Simulation summary

In3P2As (space group #119) was studied in MN15-L, where its computed energy gap equals 0.9 eV.

double perovskite YbNaCs2Cl6 ((001) in-plane biaxial strain of -2.4%) was studied in SOGGA11-X (remark: 4f levels left out), where its computed energy gap equals 8.5 eV. Experimentally, YbNaCs2Cl6 (Fm-3m) has an optical gap of 4.12 eV (nanostructure, UV-vis absorption).

Within B1WC, Be3MgSeTe3 (space group #160) is found to have a computed energy gap of 2.9 eV.

Within optB86b-vdW+SOC, Ni2BaSi (space group #194) is found to have a computed energy gap of 0.0 eV.